We ran r²SCAN on triclinic KAsTe3 [P1] and found that its atomic volume is 39 A^3/atom.
In the lab, Cr2Ti (P63/mmc) shows a volume of 14.05 Å³/atom (diffraction). We ran r²SCAN on tetragonal Cr2Ti [I4/mmm] and found that its atomic volume is 14 A^3/atom.
When CaBeSiO4 [P63] is calculated with r²SCAN, the atomic volume is 11 A^3/atom.
We ran r²SCAN on NaAlSnO4 [P-6] and found that its atomic volume is 11 A^3/atom.
We ran r²SCAN on Sc2Ni2Ge [I4/mmm] and found that its atomic volume is 17 A^3/atom.
When monoclinic Cd3AgKS4 [Cm] is calculated with r²SCAN, the atomic volume is 26 A^3/atom.
We ran r²SCAN on cubic Bi4Pt3Gd4 [P-43m] and found that its atomic volume is 27 A^3/atom.
When RbK2O(NO2) [I4cm] is calculated with r²SCAN, the atomic volume is 20 A^3/atom.
When monoclinic ThI2Cl2 [C2/m] is calculated with r²SCAN+rVV10, the atomic volume is 38 A^3/atom.
Experimentally, Na3As (P63/mmc) has a volume of 25.17 Å³/atom (diffraction). We ran r²SCAN+rVV10 on hexagonal sodium arsenide [P6_3/mmc] and found that its atomic volume is 24 A^3/atom.
When tetragonal ZnBa2F6 [I4/mmm] is calculated with r²SCAN0, the atomic volume is 15 A^3/atom.
When monoclinic TiRb2TeS2 [C2/m] is calculated with HSEsol, the atomic volume is 34 A^3/atom.